First-principles data

Pb4V2O21Se6 in Fdd2, no. 43; r2SCANh; formation enthalpy -1.34 eV atom⁻¹
antifluorite Na2S in Fm-3m; r2SCAN+rVV10; formation enthalpy -1.27 eV atom⁻¹; vs experiment: formation enthalpy = -364.8 kJ/mol (298 K)
Ba5B3O9F in Pnma, no. 62; BLYP; formation enthalpy -3.03 eV atom⁻¹
CuBaSF in P4/nmm, no. 129; rVV10; formation enthalpy -2.16 eV atom⁻¹
CuMg2 in Fddd, no. 70; BLYP; formation enthalpy -0.19 eV atom⁻¹; vs experiment: formation enthalpy = -29.5 kJ/mol (orthorhombic, 298 K)
Tl3AsSe3 in R3m, no. 160; revPBE (remark: it relaxed far from the starting structure); formation enthalpy -0.32 eV atom⁻¹
rock-salt EuS; r2SCAN+rVV10; formation enthalpy -2.49 eV atom⁻¹; vs experiment: formation enthalpy = -106.7 kcal/mol (298 K)
NiLu in Pnma, no. 62; PBE+D3; formation enthalpy -0.48 eV atom⁻¹; vs experiment: formation enthalpy = -95 kJ/mol (give or take 0.023, by high-temperature direct synthesis calorimetry)
Fe2B2O5 in P-1; r2SCAN+D4; formation enthalpy -2.03 eV atom⁻¹
SnAg8Se6 in Pmn21, no. 31; LDA (remark: it relaxed far from the starting structure); formation enthalpy -0.08 eV atom⁻¹; vs experiment: formation enthalpy = -320.4 kJ/mol (298 K, EMF)
NbGdBa2O6 in I4/m, no. 87; r2SCAN; formation enthalpy -3.35 eV atom⁻¹
CuTlSe2 in I-42d, no. 122; vdW-DF2; formation enthalpy -0.24 eV atom⁻¹; vs experiment: formation enthalpy = -97.91 kJ/mol, or -0.2537 eV/atom (298 K, EMF)
Ga2Na2GeS6 in Fdd2, no. 43; RPBE; formation enthalpy -0.80 eV atom⁻¹
LaSbS2Br2 in P21/c, no. 14; r2SCANh; formation enthalpy -1.56 eV atom⁻¹
C14 Os2Y; r2SCAN; formation enthalpy -0.35 eV atom⁻¹; vs experiment: formation enthalpy = -74.4 kJ/mol (powder, direct synthesis calorimetry at 1473 K)
SrMgSnSe4 in Fdd2; r2SCAN+rVV10; formation enthalpy -1.29 eV atom⁻¹
Heusler InHfPd2; PET-OMATPES (a learned potential that was trained on r2SCAN), at its own relaxed structure and not DFT's; formation enthalpy -0.74 eV atom⁻¹
NiYC2 in Amm2, no. 38; r2SCAN; formation enthalpy -0.43 eV atom⁻¹
spinel CdEr2S4; PBE; formation enthalpy -1.69 eV atom⁻¹
SrFe2As2 in I4/mmm; PBE+D3; formation enthalpy -0.59 eV atom⁻¹
MnSO4 in Cmcm, no. 63; rev-vdW-DF2; formation enthalpy -1.49 eV atom⁻¹; vs experiment: formation enthalpy = -254.5 kcal/mol (298 K)
B20 GaPd; revPBE+D3; formation enthalpy -0.71 eV atom⁻¹; vs experiment: formation enthalpy = -143.2 kJ/mol (powder, direct synthesis calorimetry)
SbSBr in Pnma, no. 62; PBE (remark: it relaxed far from the starting structure); formation enthalpy -0.45 eV atom⁻¹
LaPd2As2 in I4/mmm; PBE+D3; formation enthalpy -0.93 eV atom⁻¹
Eu2O6S in C2/c, no. 15; r2SCANh; formation enthalpy -2.59 eV atom⁻¹
KInTe2O6 in Pnma, no. 62; PBEsol; formation enthalpy -1.38 eV atom⁻¹
SrAl2O4 in P21; rVV10; formation enthalpy -3.25 eV atom⁻¹; vs experiment: formation enthalpy = -2325 kJ/mol (298 K, Barin's thermochemical tables)
L12 Pt3Lu in Pm-3m, no. 221; MS2; formation enthalpy -1.02 eV atom⁻¹
Heusler Rh2CuSn in Fm-3m; r2SCAN; formation enthalpy -0.37 eV atom⁻¹
delafossite GaCuO2 in R-3m, no. 166; LDA; formation enthalpy -1.58 eV atom⁻¹
wolframite-type NbInO4; LAK; formation enthalpy -2.61 eV atom⁻¹
ordered Ba0.6Sr0.4TiO3 in C2/m, no. 12; r2SCAN; formation enthalpy -3.39 eV atom⁻¹